{"formula": "Rb2KInI4", "sg": "P2/m, no. 10", "xc": "r²SCAN", "volume [Å3/atom]": 47.2}
{"formula": "CuNCO", "sg": "Cmcm, no. 63", "xc": "AFQMC", "cohesive energy (E_coh) [eV per atom]": 4.288}
{"formula": "Rb2PbCd2Te4", "sg": "C2/m, no. 12", "case": "on the lattice of Rb2PbCd2Se4", "xc": "HSE06", "remark": "without LO-TO splitting", "top zone-centre optical mode [cm⁻¹]": 179}
{"formula": "TaPd", "sg": "Pmma", "xc": "LDA", "E_form [eV per atom]": -0.31}
{"formula": "CdScS2", "sg": "R-3m, no. 166", "xc": "AM05", "density of states within about 0.2 eV of the Fermi energy [states/eV per atom]": 0.649, "average Fermi velocity [10⁵ m/s]": 3.206}
{"formula": "Mg3Cd2HgTe6", "sg": "P3m1, no. 156", "xc": "r²SCAN", "volume [Å3/atom]": 34.6}
{"formula": "TaW3", "sg": "P2/m", "xc": "r²SCAN", "intrinsic resistivity at 300 K [μΩ·cm]": 4.5}
{"formula": "AuO2F6", "sg": "P-1, no. 2", "case": "at 2 GPa", "xc": "rev-vdW-DF2", "magnetic moment per atom [μ_B/atom]": 0.11}
{"formula": "CdI2-type hafnium disulfide", "case": "+2.4% uniaxial strain along [1-100]", "xc": "rev-vdW-DF2", "total energy per atom referenced to zero strain [meV per atom]": 5.096, "uniaxial stress (tension positive) [GPa]": 3.183}
{"formula": "CBrN", "sg": "Pmmn", "case": "at 6 GPa", "xc": "rVV10", "remark": "without LO-TO splitting", "top zone-centre optical mode [cm⁻¹]": 2181, "experiment": "CBrN (Pmmn) at ambient pressure: highest zone-centre phonon = 2190 cm⁻¹ (polycrystal, 78 K, Raman)"}
{"formula": "ordered W0.75Mo0.25Se2", "sg": "P-6m2, no. 187", "case": "+2.4% biaxial strain in the (0001) plane", "xc": "rVV10", "calculated direct band gap [eV]": 0.943}
{"formula": "Ta2VRh", "sg": "P4/mmm, no. 123", "xc": "optB88-vdW", "density of states within about 0.2 eV of the Fermi energy [states/eV per atom]": 0.847, "average Fermi velocity [10⁵ m/s]": 3.262}
{"formula": "CaCd2Al2Se6", "sg": "P1, no. 1", "xc": "HSE06", "calculated electronic band gap [eV]": 2.60}
{"formula": "In4TeN3", "sg": "Pm-3m, no. 221", "xc": "HSE06", "remark": "doubtful: it includes the strain energy of another functional's geometry", "mixing enthalpy with respect to Fm-3m InTe and Fm-3m InN [meV per atom]": 866.9}
{"formula": "Te2AsPSe", "sg": "C2/m, no. 12", "xc": "r2SCAN+rVV10", "harmonic mean of the directional hole effective masses [m₀]": 0.246}
{"formula": "BeHg3S4", "sg": "P-43m, no. 215", "xc": "HSE12", "calculated direct band gap [eV]": 1.847, "harmonic mean of the directional hole effective masses [m₀]": 0.850}
{"formula": "RbLi2YCl6", "sg": "R-3, no. 148", "case": "at 2 GPa", "xc": "HSE06+BSE", "E_B of the lowest-lying direct exciton [eV]": 1.832, "spectral position of the lowest-energy bright exciton [eV]": 5.216, "real part of the complex refractive index at 589 nm with excitonic effects": 1.781}
{"formula": "ordered Mg0.5Hg0.5S", "sg": "R-3m, no. 166", "case": "+1% biaxial strain in the (0001) plane, other dimensions held", "xc": "WC", "total energy per atom referenced to zero strain [meV per atom]": 1.301, "mean in-plane normal stress in the tension-positive convention [GPa]": 0.849}
{"formula": "Mg2BeS3", "sg": "Cc, no. 9", "case": "+3% shear strain between [010] and [001]", "xc": "r²SCAN", "total energy per atom referenced to zero strain [meV per atom]": 2.035, "shearing stress (τ) [GPa]": 1.109}
{"formula": "ZrAu2Ga", "sg": "I4/mmm, no. 139", "xc": "HSE06", "density of states within about 0.2 eV of the Fermi energy [states/eV per atom]": 0.374, "average Fermi velocity [10⁵ m/s]": 6.996}
{"formula": "TaMnIrAl", "sg": "F-43m", "case": "+0.75% uniaxial strain along [111]", "xc": "LDA", "total energy per atom referenced to zero strain [meV per atom]": 0.792, "uniaxial stress (tension positive) [GPa]": 2.482}
{"formula": "Ta2GaC MAX phase", "sg": "P63/mmc, no. 194", "case": "+1.2% biaxial strain in the (0001) plane", "xc": "HSE06", "volume [Å3/atom]": 14.3}
{"formula": "ordered ZnSnSe1.5Te0.5", "sg": "Cm, no. 8", "xc": "GW (G0W0@r2SCAN)", "calculated electronic band gap [eV]": 0.61}
{"formula": "ordered LiI0.25Cl0.25Br0.5", "sg": "I-4, no. 82", "xc": "vdW-DF-cx", "transverse wave speed c_T in a polycrystalline solid [km/s]": 1.351, "Θ_D (elastic) [K]": 152.2}